DFT results

| Crystal | Space group | Case | measured | Functional | Remark | Result |
|---|---|---|---|---|---|---|
| KHBrI | Pm, #6 | neutral interstitial K, 48 atoms/cell | - | PBEsol | doubtful: the moment doesn't fit the electron count, so bands are partly filled on this k-mesh | net spin moment of the cell 0.750 μB; largest spin moment on one atom 0.047 μB |
| tau-manganese aluminum | P4/mmm, #123 | Au substitutional on Mn, site fraction 1/16 | - | mBEEF | doubtful | net spin moment of the cell 41.11 μB |
| Li | Im-3m | - | a = 3.491 Å (bcc, 0 K), density 0.53 g/cm³ | PBEsol | - | lattice constant a 3.446 Å; density 0.563 g/cm³; mean distance to the nearest neighbour 2.984 Å; mean distance from Li to its 8 nearest neighbours 2.984 Å |
| Ca2Pd2CuGe3 | Pm | - | - | PBEsol | - | density of states within about 0.4 eV of the Fermi level 0.547 states/eV per atom |
| cobalt yellow (K3CoN6O12) | - | neutral N vacancy, 44 atoms/cell | - | BEEF-vdW | - | net spin moment of the cell 1 μB; largest spin moment on one atom 0.404 μB |
| Ca2MgCu4Si3 | C222, #21 | La substitutional on Ca, site fraction 1/6 | - | PET-OMAD-S (machine-learned potential) | - | substitution energy -0.7 eV |
| MgBiO3 | R3, #146 | Sc substitutional on Mg (site 2 of 2), site fraction 1/8 | - | LDA | doubtful: it includes the strain energy of another functional's geometry | substitution energy -2.6 eV |
| Nb3WMo2 | Cmmm, #65 | neutral Nb vacancy (next to 4 Nb and 4 W), 24 atoms/cell | - | r2SCAN | - | density of states within about 0.4 eV of the Fermi level 0.756 states/eV per atom |
| Ti2CrCo | P4/mmm, #123 | (110) surface plane, slab thickness = 8.4 Å | - | LDA | - | theoretical band gap 0.0 eV |
| CaLaCo4P4 | P4/mmm, #123 | (101) surface plane, slab thickness = 14.2 Å | - | vdW-DF-C09 | - | work function 4.4 eV |
| Ti3VCN3 | R3m, #160 | (11-20) surface plane, slab thickness = 5.9 Å | - | PBEsol | - | density of states within about 0.2 eV of the Fermi level 0.545 states/eV per atom |
| IrB3 | P-6m2, #187 | (11-20) surface plane, slab thickness = 5.8 Å | - | LDA | - | work function 5.8 eV |
| Ti8In | I4/mmm, #139 | (100) surface plane, slab thickness = 13.3 Å | - | HSE06 | - | density of states within about 0.2 eV of the Fermi level 0.819 states/eV per atom |
| As2S3 (arsenic(III) sulfide) | C2/m, #12 | - | As2S3 (P21/c): volume 23.38 Å³/atom (diffraction) | PET-OMat-S+D3(BJ) (machine-learned potential) | - | volume 21 Å³/atom |
| HfSeTe | F-43m, #216 | (110) surface plane, slab thickness = 11.0 Å | - | HSE06 | - | theoretical band gap 0.6 eV |
| CoPd | P3m1, #156 | Zn substitutional on Co (site 1 of 6), with 5.56% zinc | - | PBEsol | - | density of states within about 0.4 eV of the Fermi level 1.065 states/eV per atom; spin polarisation near the Fermi level -49.85 %; net spin moment of the cell 35.19 μB; largest spin moment on one atom 1.887 μB |
| Ba2FeTaO6 (barium iron tantalate) | Fm-3m, #225 | Ni substitutional on Fe, site fraction 1/4 | - | r2SCAN | not the ground state | lattice constant a 8.096 Å; change in volume per atom -0.738 % |
| MgCd2Zn3Se6 | Cm, #8 | Cl substitutional on Se (next to 3 Cd and 1 Zn), with 5.56% chlorine | - | PBEsol | - | theoretical widest gap near the Fermi level 1.019 eV; theoretical gap between filled and empty levels 0.000 eV |
| CsCu3S2 | P-3m1 | Cl substituting for S, 1 in 12 | - | HSE06 | - | substitution energy 1.6 eV |
| TaNi6Cu5 | P2/m, #10 | (001) surface plane, slab thickness = 18.4 Å | - | r²SCAN+rVV10 | - | surface energy 2.2 J/m2 |
| TiCrAlC | P-6m2, #187 | - | - | PBEsol+DMFT | - | theoretical band gap 0.0 eV |
| TiNi2Cu | P4/mmm, #123 | (110) surface plane, slab thickness = 6.4 Å | - | HSE06 | - | work function 4.6 eV |
| CrIr2Rh | Ama2, #40 | - | - | PET-OMat-S (machine-learned potential) | - | formation energy -0.2 eV/atom |
| W5Ag | - | (010) film, about 14 Å thick ({100} on the underlying cubic axes) | - | HSE06 | - | density of states within about 0.2 eV of the Fermi level 0.678 states/eV per atom |